Computed values

Ca3W2O9 [R-3m] by r2SCAN meta-GGA => cell volume per atom 12.0 Å³/atom
Ru2AlNi [Pmm2] by HSE06 hybrid DFT => computed E_g 0.00 eV
TiV3 [P4/mmm] by DFT (PBEsol) => D_calc 6.061 g cm⁻³, avg. NN distance r_NN 2.614 Å, a 4.274 Å, lattice parameter c 3.010 Å, average distance from the V site to its 8 nearest neighbors 2.614 Å
Si2GeSn [Cm] by r2SCAN meta-GGA (remark: without LO-TO splitting) => top zone-centre optical mode 428 cm-1
Mg3CdHg2S6 [C2/m] by PBEsol+D3(BJ) => hole conductivity effective mass (directional harmonic mean) 0.991 m₀
MgWSe4 [P2/c] by DFT-LDA => cell volume per atom 22.5 Å³/atom
CaSb2HfO6 [R3] by DFT (PBEsol) => D_calc 5.860 g cm⁻³, avg. NN distance r_NN 2.043 Å, a 5.970 Å, lattice parameter c 15.37 Å, average distance from the Hf site to its 6 nearest neighbors 2.108 Å
10H-SiC [P3m1], +1% (10-10) biaxial strain by GFN1-xTB (tight binding) => E_strained − E_unstrained 3.155 meV atom⁻¹, average in-plane stress (tensile positive) 4.418 GPa
K2PdCl4 [P4/mmm] by DFT (PBEsol) => effective mass of electrons 0.97 m₀
beta-Sn, under uniaxial strain of +0.5% in the [001] direction by r2SCAN meta-GGA (remark: without LO-TO splitting) => top zone-centre optical mode 127 cm-1 [measured: Sn (β-Sn, I41/amd): highest zone-centre phonon = 126.6 cm⁻¹ (Γ5 mode, zero-pressure value of fit to pressure data, Raman spectroscopy)]
PtRh [R-3m] by BEEF-vdW => mean density of states in a window of roughly ±0.2 eV centred on E_F 1.884 states/eV per atom, average Fermi velocity 3.863 10⁵ m/s
RbK2Cu3As2 [R-3m] by DFT (PBEsol) => elastic stiffness constant C33 49.33 GPa, elastic stiffness constant C44 18.55 GPa, ν_H 0.274, polycrystalline longitudinal sound velocity 3.300 km/s, transverse wave speed c_T in a polycrystalline solid 1.840 km/s, Debye temperature from elastic constants 210.4 K
TiRuFeGe [F-43m], uniaxial ε_[001] = +3%, ε_⊥ = 0 by HSE06 hybrid DFT => computed minimum direct band gap 1.361 eV, E_strained − E_unstrained 14.42 meV atom⁻¹, uniaxial stress (+ tensile, − compressive) 11.61 GPa
IrCuAl2 [P4/mmm] by DFT-LDA => mean density of states in a window of roughly ±0.2 eV centred on E_F 0.265 states/eV per atom, average Fermi velocity 7.050 10⁵ m/s, shear modulus (VRH average) 84.71 GPa, aggregate Young's modulus Y (VRH) 221.5 GPa, ν_H 0.307, polycrystalline longitudinal sound velocity 5.513 km/s
V3W [P4/mmm] by r2SCAN meta-GGA => cell volume per atom 13.9 Å³/atom
Ga3Al2N3P2 [R3m] by PET-OMAD-S (machine-learned potential) => formation energy per atom -0.51 eV atom⁻¹
ScAsO4 [P2/c] by DFT (PBEsol) => Debye temperature from elastic constants 635.0 K
BaMgF2 [R-3m] by DFT-LDA => bulk modulus B_0 52 GPa
LaAgZn2 [R-3m] by PET-OMat-S (machine-learned potential) (remark: doubtful: it relaxed to a cell whose proportions differ from the given one's by over 8%) => cell volume per atom 22.0 Å³/atom
ScCuSe2 [R-3m] by HSE06 hybrid DFT => D_calc 4.365 g cm⁻³, avg. NN distance r_NN 2.377 Å, a 3.972 Å, lattice parameter c 22.26 Å, mean distance between the Se site and its first-shell neighbors 2.266 Å [measured: ScCuSe2 (trigonal, P-3): density = 5.39 g/cm³ (X-ray)]
PtAl3 [Cmcm] by TPSS => mean density of states in a window of roughly ±0.2 eV centred on E_F 0.269 states/eV per atom
BaSe3 [P-421m], under uniaxial strain of +2.4% in the [100] direction by sX-LDA => computed minimum direct band gap 1.503 eV [measured: unstrained BaSe3 (P-421m): smallest direct gap = 1.7 eV (powder, optical absorption edge)]
MgSnO3 [C2/m] by DFT (PBEsol) (remark: without LO-TO splitting) => top zone-centre optical mode 679 cm-1
Zr3Sc3Ru2Pd4 [I4/mmm], -1.6% biaxial strain in the (110) plane by SevenNet-l3i5 (machine-learned potential) (remark: without LO-TO splitting) => top zone-centre optical mode 236 cm-1
hexagonal TiB2 by MS0 => mean density of states in a window of roughly ±0.4 eV centred on E_F 0.136 states/eV per atom
Ni4ZnAs3 [P-6m2] by PET-OMat-S (machine-learned potential) => formation energy per atom -0.22 eV atom⁻¹
Ta2WMo2C5 [P3m1] by r2SCAN meta-GGA => ρ(300 K) 39.1 μΩ-cm
Ru2PtNi [Pmmm] by SG4 => transverse wave speed c_T in a polycrystalline solid 3.187 km/s, Debye temperature from elastic constants 449.2 K
Ba2TaVN6 [Amm2] by HSE12s => cell volume per atom 16.4 Å³/atom
MgCdPb2Sb4 [I-4] by TPSS (remark: doubtful: it includes the strain energy of another functional's geometry) => formation energy per atom 0.06 eV atom⁻¹
Cs2LiAlCl6 [Fm-3m] by evGW@r2SCAN => computed minimum direct band gap 7.458 eV
Au2BrI [P42cm] by HSE06+D3(BJ) (remark: doubtful: it relaxed to a cell whose proportions differ from the given one's by over 8%) => lowest zone-centre optic mode frequency (negative when imaginary) 23.58 cm-1